First-principles data

PET-OMat-S (machine-learned potential) run on magnesium mercury sulfide MgHg4S5 (space group I-4m2) (remark: without LO-TO splitting) finished: highest Γ-point phonon frequency = 328 cm-1
GGA-PBE run on CdZnSSe (space group P3m1), under biaxial strain of +2.4% in the (0001) plane, other dimensions fixed (remark: without LO-TO splitting) finished: highest Γ-point phonon frequency = 265 cm-1
PET-OMat-S (machine-learned potential) run on In2Ga3TlSb6 (space group Pmm2) (remark: without LO-TO splitting) finished: highest Γ-point phonon frequency = 189 cm-1
GGA-PBEsol run on gallium nitride GaN, (0001)-plane biaxial strain: -0.5% (remark: without LO-TO splitting) finished: highest Γ-point phonon frequency = 682 cm-1 [measured: unstrained GaN (P63mc): highest zone-centre phonon 692 cm⁻¹ (300 K, inelastic x-ray scattering)]
SevenNet-0 (machine-learned potential) run on hafnium zirconium niobium nitride Hf2Zr2NbN5 (space group R3m) (remark: without LO-TO splitting) finished: highest Γ-point phonon frequency = 548 cm-1
GGA-PBEsol run on rock-salt ScN (space group Fm-3m), +2.4% biaxial strain in the (001) plane, other dimensions held (remark: without LO-TO splitting) finished: highest Γ-point phonon frequency = 311 cm-1 [measured: ScN (Fm-3m): highest zone-centre phonon 340.7 cm⁻¹ (film, spectroscopic ellipsometry)]
rigid-ion Morse (force field) run on Mg2SnSiO6 (space group R3) (remark: without LO-TO splitting) finished: highest Γ-point phonon frequency = 830 cm-1
SevenNet-l3i5 (machine-learned potential) run on Fe3Co5 intermetallic (space group Amm2) (remark: without LO-TO splitting) finished: highest Γ-point phonon frequency = 292 cm-1
GGA-PBEsol run on wurtzite InP (space group P63mc), +0.8% uniaxial strain along [1-100] (remark: without LO-TO splitting) finished: highest Γ-point phonon frequency = 325 cm-1 [measured: unstrained InP (zincblende, F-43m): highest zone-centre phonon 308.2 cm⁻¹ (4.2 K, quoted from earlier work)]
MACE-MPA-0+D3(BJ) (machine-learned potential) run on HfGeO4 (space group Pmn21) (remark: without LO-TO splitting) finished: highest Γ-point phonon frequency = 777 cm-1
PBE+D3 run on Zn2SeTe (space group P3m1) (remark: without LO-TO splitting) finished: highest Γ-point phonon frequency = 213 cm-1
EAM (force field) run on TiW intermetallic (space group Pm-3m), -1.2% uniaxial deformation along [111] (remark: without LO-TO splitting) finished: highest Γ-point phonon frequency = 266 cm-1
SevenNet-0 (machine-learned potential) run on vanadium sulfide VS2, sheet, uniaxially strained in-plane by +3%, normal to a shortest lattice vector (remark: without LO-TO splitting) finished: highest Γ-point phonon frequency = 340 cm-1
PET-OMat-S (machine-learned potential) run on TiW2CN2 (space group P-6m2) (remark: without LO-TO splitting) finished: highest Γ-point phonon frequency = 683 cm-1
PET-OMat-S+D3(BJ) (machine-learned potential) run on hafnium zirconium selenide HfZrSe4 (space group P-3m1), (0001)-plane biaxial strain: +2.25% (remark: without LO-TO splitting) finished: highest Γ-point phonon frequency = 250 cm-1
GGA-PBE run on yttrium gallium nitride YGa3N4 (space group Cmmm) (remark: without LO-TO splitting) finished: highest Γ-point phonon frequency = 649 cm-1
r2SCAN+D3(BJ) run on GeC (space group P3m1) (remark: without LO-TO splitting) finished: highest Γ-point phonon frequency = 799 cm-1
MACE-MPA-0 (machine-learned potential) run on magnesium cobalt oxide MgCoO2 (space group Ama2) (remark: without LO-TO splitting) finished: highest Γ-point phonon frequency = 548 cm-1
SevenNet-0 (machine-learned potential) run on In2CS (space group R3m) (remark: without LO-TO splitting) finished: highest Γ-point phonon frequency = 580 cm-1
GGA-PBEsol run on white tin (Sn), uniaxial [110] strain of -2.4%, laterally clamped (remark: without LO-TO splitting) finished: highest Γ-point phonon frequency = 139 cm-1 [measured: unstrained Sn (β-Sn, I41/amd): highest zone-centre phonon 132.5 cm⁻¹ (Γ5 mode, neutron scattering)]
PET-OMAD-S (machine-learned potential) run on InGaNSb (space group Pmm2) (remark: without LO-TO splitting) finished: highest Γ-point phonon frequency = 552 cm-1
revPBE+D3(BJ) run on ZnGeN2 (space group P3m1) (remark: without LO-TO splitting) finished: highest Γ-point phonon frequency = 755 cm-1 [measured: ZnGeN2 (Pna21): highest zone-centre phonon 785.9 cm⁻¹ (single crystal, polarized micro-Raman)]
GGA-PBEsol run on B2PN (space group P-4m2), (001)-plane biaxial strain: -1.6% (remark: without LO-TO splitting) finished: highest Γ-point phonon frequency = 927 cm-1
rev-vdW-DF2 run on BPS4 (space group I222) (remark: without LO-TO splitting) finished: highest Γ-point phonon frequency = 713 cm-1
EAM (force field) run on TiAl intermetallic (space group P-6m2), (11-20)-plane biaxial strain: -1.6% (remark: without LO-TO splitting) finished: highest Γ-point phonon frequency = 294 cm-1
PET-MAD-S 1.6 (machine-learned potential) run on hafnium titanium germanide HfTiGe2 (space group P21/m) (remark: without LO-TO splitting) finished: highest Γ-point phonon frequency = 260 cm-1
MACE-MPA-0 (machine-learned potential) run on NbMo3 intermetallic (space group Pm-3n) (remark: without LO-TO splitting) finished: highest Γ-point phonon frequency = 166 cm-1
MACE-MPA-0 (machine-learned potential) run on manganese platinum oxide MnPt3O8 (space group C2/m) (remark: without LO-TO splitting) finished: highest Γ-point phonon frequency = 611 cm-1
Stillinger-Weber (force field) run on mercury zinc sulfide HgZnS2 (space group P3m1), uniaxial [0001] strain of +1.6%, laterally clamped (remark: without LO-TO splitting) finished: highest Γ-point phonon frequency = 438 cm-1
GGA-PBEsol run on Al3PAsSb (space group Cm), (001)-plane biaxial strain: +1.5% (remark: without LO-TO splitting) finished: highest Γ-point phonon frequency = 403 cm-1
PET-OMAD-S (machine-learned potential) run on titanium hafnium silicide TiHfSi (space group P63/mmc), (0001)-plane biaxial strain: -1.2% (remark: without LO-TO splitting) finished: highest Γ-point phonon frequency = 367 cm-1
PBE+D3(BJ) run on CuAu-ordered Ga2AsSb (space group P-4m2), under biaxial strain of +3% in the (001) plane, other dimensions fixed (remark: without LO-TO splitting) finished: highest Γ-point phonon frequency = 237 cm-1